DFT results

According to PW91, tetragonal CuSnO2 [P4mm, #99] (under uniaxial strain of +4.5% in the [001] direction, other dimensions fixed) has a density of states within about 0.2 eV of the Fermi energy of 0.420 states/eV per atom and a mean magnitude of the group velocity on the Fermi surface of 3.305 10⁵ m/s.

At the DFT-PBEsol level, rhombohedral GeTe (-1.5% (11-20) biaxial strain, out-of-plane dimension fixed) (remark: without LO-TO splitting) shows an ω_max(Γ) of 117 cm-1. When unstrained GeTe (rhombohedral, R3m) is measured, the highest zone-centre phonon is 140 cm⁻¹ (A1 mode, Raman).

At the DFT-PBE level, rhombohedral Sb [R-3m] shows a lowest optical-branch frequency at the BZ center (negative for an imaginary mode) of 104.4 cm-1.

According to PET-OMAD-S (machine-learned potential), orthorhombic ordered Ge0.1Si0.9 [Imm2, #44] (remark: without LO-TO splitting) has an ω_max(Γ) of 499 cm-1.

At the rev-vdW-DF2 level, orthorhombic CuSn3O4 [Fmm2, #42] shows a net spin moment of 0.00 μB/atom.

According to SevenNet-0 (machine-learned potential), L21 MnNi2Ge (at p = 7.5 GPa) has a volume per atom of 11.6 Å³/atom.

According to DFT (LDA), PbSnSTe [R3m] has a volume per atom of 27.3 Å³/atom.

At the rev-vdW-DF2 level, Hf2ZrTiO8 [C222] (+1.5% biaxial strain in the (001) plane) (remark: doubtful) shows an electron band mass of 0.91 mₑ.

At the DFT (r2SCAN) level, tetragonal WTeMo2O12 [P4, #75] ((100) in-plane biaxial strain of -0.75%) shows a volume per atom of 13.0 Å³/atom.

According to DFT (r2SCAN), PtCo2NiB4 [Pm] (-1.5% biaxial strain in the (100) plane) has a density of states within about 0.2 eV of the Fermi energy of 0.487 states/eV per atom, an energy difference ΔE with respect to the unstrained lattice of 4.588 meV atom⁻¹ and an average in-plane stress (tensile positive) of -5.748 GPa.

According to SevenNet-0 (machine-learned potential), monoclinic HfZrCN [P2/m, #10] (initial space group P2/m, form 2) has a formation enthalpy of -1.40 eV/atom.

At the DFT-PBEsol level, alpha-PbO2-type TiO2 ((001) in-plane biaxial strain of -0.5%) shows a unit cell dimension a of 4.515 Å, a b-axis lattice constant of 5.473 Å, a unit-cell parameter c of 4.908 Å, a D_calc of 4.374 g/cm^3, a mean nearest-neighbour distance of 1.870 Å and a shortest O–neighbor distance in the first coordination shell of 1.870 Å. Experimentally, TiO2 (Pbcn) has a = 4.531, b = 5.501, c = 4.906 Å (powder, on the paper's own axes). Experimentally, unstrained TiO2 (α-PbO2 type, orthorhombic, Pbcn) has a density of 4.35 g/cm³ (theoretical (X-ray) density).

According to rev-vdW-DF2, monoclinic GaB2N2P [Cm, #8] (at p = 5 GPa) has a unit cell dimension a of 13.99 Å, a b-axis lattice constant of 2.922 Å, a unit-cell parameter c of 7.649 Å, a D_calc of 3.550 g/cm^3, a mean nearest-neighbour distance of 1.544 Å and a shortest Ga–neighbor distance in the first coordination shell of 1.828 Å.

According to DFT (r2SCAN), rhombohedral KLiNb2O6 [R3m, #160] ((0001) in-plane biaxial strain of -1.6%) has an electron band mass of 2.04 mₑ.

According to DFT (LDA), orthorhombic BaSrHfZrO6 [Pmmm, #47] (under uniaxial strain of +1% in the [001] direction, other dimensions fixed) has a calculated Eg of 3.25 eV.

At the MACE-MPA-0 (machine-learned potential) level, YIn2Ga9N12 [P1] (-1.5% biaxial strain in the (010) plane) shows a volume per atom of 12.5 Å³/atom.